DFT results

Compound	Symmetry	Case	measured	Theory	Calculated energy band gap [eV]
Pb<sub>2</sub>SSe	P4/mmm	[001] axis strained uniaxially by +1%	unstrained PbS0.5Se0.5 (alloy, Fm-3m): band gap = 0.33 eV (300 K)	HSE06@PBE	0.49
Mo<sub>4</sub>S<sub>3</sub>Se<sub>2</sub>Te<sub>3</sub>	Pm	(001) plane strained biaxially by +2%	-	PBE+rVV10L	0.43
HfTiO4	C2/m	C2/m order with 75% unlike pairs	HfTiO4 (orthorhombic, Pbcn): optical gap = 3.42 eV (film, annealed, indirect allowed transition, XPS Hf:Ti 0.38:0.62, optical absorption)	HSE06	4.26
VSn<sub>3</sub>S<sub>7</sub>Se	P3m1	-	-	rev-vdW-DF2	0.00